Formula; Symmetry; Case; Functional; Remark; Result; experimental value
monoclinic HfZrSi2O8; Pm; -; r2SCAN; -; mean distance from the Si site to its 5 nearest neighbours 1.732 Å; -
Cu5NiSn2; Amm2; at 2.5 GPa; PBE; -; density of states at the Fermi level 0.383 states/eV per atom; -
LiRh2As; Fm-3m; at 3 GPa; r2SCAN; -; "density of states within about 0.2 eV of the Fermi level 0.525 states/eV per atom; mean Fermi velocity 3.021 10⁵ m/s"; -
tetragonal NiC3P4; I-42m; at 4 GPa; PBE; -; volume 11 Å³/atom; -
3C-Ag; -; -; PBEsol; -; "Poisson's ratio (Hill average) 0.366; longitudinal speed of sound in a polycrystal 3.944 km/s; transverse speed of sound in a polycrystal 1.813 km/s; elastic Debye temperature 238.2 K"; Poisson's ratio 0.38 (bulk), longitudinal speed of sound 3.65 km/s (isotropic), transverse speed of sound 1.61 km/s (polycrystal, 295 K), Debye temperature 212 K (from elastic constants)
monoclinic hafnium titanium nitride (HfTi5N6); C2/m; +1.6% uniaxial strain along [100]; PBEsol; -; theoretical band gap 0.0 eV; -
orthorhombic cesium vanadium fluoride (Cs2VF6); Cmcm; -; PBE+U; -; "lattice constant a 6.290 Å; lattice constant b 15.05 Å; lattice constant c 7.464 Å"; -
RhAl3; R-3m; -; PET-OMat-S (machine-learned potential); -; "shear modulus (Hill average) 54.82 GPa; Young's modulus (Hill average) 140.0 GPa; elastic constant C11 162.9 GPa; elastic constant C12 57.40 GPa; elastic constant C13 70.55 GPa; elastic constant C33 235.1 GPa"; -
HfTiSi4; Amm2; +0.75% uniaxial strain along [100]; revPBE; -; "density of states within about 0.2 eV of the Fermi level 0.243 states/eV per atom; energy relative to the unstrained cell 0.607 meV/atom; uniaxial stress, positive in tension 1.708 GPa"; -
orthorhombic ZnGeN2; -; +3% biaxial strain in the (001) plane; HSE06@PBE; -; theoretical band gap 2.9 eV; unstrained ZnGeN2 (Pna21): band gap 3.2 eV (powder, diffuse reflectance at room temperature)
tungsten molybdenum oxide (WMoO6); -; 2D form, +1.5% uniaxial strain along a shortest lattice vector; rev-vdW-DF2; -; "hole mass (harmonic mean over directions) 1.137 m_e; energy relative to the unstrained cell 2.190 meV/atom; uniaxial stress, positive in tension 2.604 N/m"; -
orthorhombic tantalum iridium sulfide (TaIrS4); Pmn2_1; +1.6% biaxial strain in the (001) plane; PBE+D3(BJ); -; "lattice constant a 3.516 Å; lattice constant b 11.41 Å; lattice constant c 11.35 Å; density 7.311 g/cm³; mean distance to the nearest neighbour 2.395 Å; shortest distance from S to its first shell of neighbours 2.342 Å"; -
Hf4CN3; I4/mmm; at 8 GPa; PBEsol; -; volume 11 Å³/atom; -
VFeSb; F-43m; on the lattice of NbFeSb; LDA; -; bulk modulus 132 GPa; -
orthorhombic InAl2As2Sb; Imm2; -; PBEsol; -; theoretical smallest direct gap 0.622 eV; -
TaC; F-43m; -; optB88-vdW; -; "density of states within about 0.2 eV of the Fermi level 0.358 states/eV per atom; mean Fermi velocity 6.909 10⁵ m/s; shear modulus (Hill average) 86.48 GPa; Young's modulus (Hill average) 230.1 GPa; elastic constant C11 328.2 GPa; elastic constant C12 175.3 GPa"; TaC (Fm-3m): shear modulus 216 GPa (room-temperature experiment of Brown et al. 1966), Young's modulus 560 GPa
NiSb3; Im-3; -; r2SCAN; -; volume 24 Å³/atom; -
rhombohedral Sn3SiO8; R-3; -; MACE-MPA-0 (machine-learned potential); without LO-TO splitting; highest zone-center phonon 708 cm-1; -
orthorhombic copper sulfide (CuS2); Pnnm; -; PBE+D3(BJ); -; "density of states within about 0.2 eV of the Fermi level 0.422 states/eV per atom; energy relative to the Pa-3 structure 1.87 meV/atom"; -
hexagonal Ta6AlSiC4; P-6m2; -; r2SCAN; -; "lattice constant a 3.109 Å; lattice constant c 18.64 Å; density 12.65 g/cm³; mean distance to the nearest neighbour 2.288 Å"; -
trigonal tantalum sulfide (TaS2); P-3m1; on the lattice of HfS2; LDA; -; bulk modulus 28 GPa; -
wurtzite ZnTe; P63mc; +3% biaxial strain in the (0001) plane; PBEsol; -; lowest optical phonon at the zone centre (negative if imaginary) 37.27 cm⁻¹; -
monoclinic tantalum vanadium boride (Ta3V3B8); Cm; -2.4% biaxial strain in the (001) plane; r2SCAN; -; "longest distance from Ta to its first shell of neighbours 2.450 Å; strain normal to the (001) plane 1.631 %"; -
rhombohedral intermetallic Sc2PtPdBi2; R3m; -; HSE06; -; theoretical smallest direct gap 0.197 eV; -
tin sulfide (SnS2); -; 2D form, -0.8% uniaxial strain along a shortest lattice vector; PBEsol; -; "energy relative to the unstrained cell 0.667 meV/atom; uniaxial stress, positive in tension -0.586 N/m"; -
h-BN; P6_3/mmc; +3% biaxial strain in the (0001) plane; GW (G₀W₀@PBE); -; theoretical smallest direct gap 4.822 eV; BN (hexagonal (layered), P63/mmc): smallest direct gap 6.42 eV (film, 300 K, photocurrent excitation spectroscopy)
hexagonal tin cadmium telluride (SnCdTe2); P-6m2; at 2 GPa; rev-vdW-DF2; -; "lattice constant a 4.373 Å; lattice constant c 16.82 Å; density 5.800 g/cm³; mean distance to the nearest neighbour 2.855 Å; shortest distance from Sn to its first shell of neighbours 2.975 Å; longest distance from Sn to its first shell of neighbours 2.975 Å"; -
orthorhombic calcium manganese oxide (Ca3Mn2O7); Cmcm; -2.4% biaxial strain in the (001) plane; PBEsol; doubtful: the gap is so narrow that the bands may be inverted; electron effective mass 0.83 m_e; -
2H-SiC; -; -1.5% uniaxial strain along [0001]; r2SCAN; -; volume 10 Å³/atom; unstrained SiC (P63mc): volume 10.34 Å³/atom (diffraction)
orthorhombic LiScSTe; Pmm2; -3% biaxial strain in the (001) plane; PBEsol; -; lowest optical phonon at the zone centre (negative if imaginary) 93.39 cm⁻¹; -
monoclinic indium gallium oxide (InGa3O6); Cm; at 12 GPa; PBE+D3(BJ); -; electron effective mass 0.23 m_e; -
B2 ZnRh; -; -; PET-OMat-S (machine-learned potential); without LO-TO splitting; highest zone-center phonon 216 cm-1; -